[revPBE] cubic barium stannate: atomic volume = 14.9 Å³/atom; vs experiment: volume = 13.87 Å³/atom (diffraction)
[vdW-DF3-opt2] rocksalt thorium monosulfide: atomic volume = 23.1 Å³/atom; vs experiment: volume = 22.80 Å³/atom (diffraction)
[rev-vdW-DF2] Ruddlesden-Popper Ba3S7Zr2 (space group P4_2/mnm, No. 136): atomic volume = 26.5 Å³/atom; vs experiment: volume = 26.32 Å³/atom (153 K, diffraction)
[PBEsol, at 300 K with vibrations, on the crystal relaxed again in that] HgIn2Te4 (space group I-42m, No. 121): atomic volume = 34.5 Å³/atom; vs experiment: HgIn2Te4 (I-4): volume = 33.81 Å³/atom (diffraction)
[optB86b-vdW] AuIn2 (space group Fm-3m): atomic volume = 24.2 Å³/atom; vs experiment: volume = 22.91 Å³/atom (diffraction)
[r2SCANh] rock-salt HfN (space group Fm-3m): atomic volume = 11.5 Å³/atom; vs experiment: volume = 11.53 Å³/atom (diffraction)
[B3LYP] Pb3Y5 (space group P6_3/mcm, No. 193): atomic volume = 30.2 Å³/atom
[revTPSS] L12 ErPt3: atomic volume = 16.5 Å³/atom; vs experiment: volume = 16.63 Å³/atom (diffraction)